[PBE+D4] AgAu2 (P63/mmc): cell volume per atom = 17.4 A^3/atom
[PBE] Na6PSbTe8 (Amm2): cell volume per atom = 32.1 A^3/atom
[PBEsol] Sr2HfTiO6 (Amm2), -1.6% biaxial strain in the (010) plane: cell volume per atom = 12.7 A^3/atom
[PET-MAD-S 1.6+D3(BJ) (machine-learned potential)] ordered MoSSe0.5Te0.5 (P3m1), +1% [0001] uniaxial strain: cell volume per atom = 20.3 A^3/atom
[revTPSS] MnSeTeZn (P3m1) (remark: not the ground state): cell volume per atom = 21.0 A^3/atom
[PBEsol] N2NbTi (P4/mmm): cell volume per atom = 9.9 A^3/atom
[PBE+D3(BJ)] silicon(IV) oxide (SiO2) (P1): cell volume per atom = 17.0 A^3/atom [observed: volume = 14.74 Å³/atom (diffraction)]
[PET-OMAD-S+D3(BJ) (machine-learned potential)] alpha-trilithium nitride, ε_biax = +0.5% in the (0001) plane: cell volume per atom = 10.3 A^3/atom [observed: unstrained Li3N (P6/mmm): volume = 11.36 Å³/atom (diffraction)]
[LDA] InSbSe2Te (R3m): cell volume per atom = 26.8 A^3/atom
[LDA] ordered In0.5Ga0.5Te (I4/mcm), 4 GPa, relaxed from P4/ncc: cell volume per atom = 25.0 A^3/atom
[LDA] wurtzite AlN (P63mc): cell volume per atom = 10.2 A^3/atom [observed: volume = 10.43 Å³/atom (diffraction)]
[MACE-MPA-0 (machine-learned potential)] TaZn2 (Fd-3m): cell volume per atom = 14.8 A^3/atom
[GFN1-xTB (tight binding)] AlB5P6 (Amm2), at 0.5 GPa: cell volume per atom = 17.1 A^3/atom
[PBEsol] KLaNb2O6 (P4/mmm): cell volume per atom = 12.9 A^3/atom
[rigid-ion Morse (force field)] O6Si2Ti (C2): cell volume per atom = 14.4 A^3/atom
[MACE-MPA-0 (machine-learned potential)] CuO7Zn6 (Imm2): cell volume per atom = 12.4 A^3/atom
[r²SCAN] BiN2Th2 (I4/mmm), at 4 GPa: cell volume per atom = 22.3 A^3/atom [observed: BiN2Th2 (I4/mmm) at ambient pressure: volume = 22.62 Å³/atom (diffraction)]
[vdW-DF-cx] InSbTe3 (P-1): cell volume per atom = 31.4 A^3/atom
[LDA] BrMoSb (P-6m2), at 2 GPa: cell volume per atom = 20.7 A^3/atom
[PET-MAD-S 1.6 (machine-learned potential)] ordered Hg0.5Cd0.5Se0.5Te0.5 (Pmm2), ε_biax = -4.5% in the (010) plane: cell volume per atom = 30.8 A^3/atom
[PBEsol] Hf2N3V (P21/m), ferromagnetic (010) sheets with alternating magnetization: cell volume per atom = 10.5 A^3/atom
[PBE+U] TiO2 (Fd-3m), +1.2% biaxial strain in the (001) plane: cell volume per atom = 25.8 A^3/atom [observed: unstrained TiO2 (P42/mnm): volume = 10.41 Å³/atom (diffraction)]
[r²SCAN] Al2C2TaZr3 (P3m1): cell volume per atom = 16.5 A^3/atom
[PBE] S6TiZr2 (P-3m1): cell volume per atom = 18.5 A^3/atom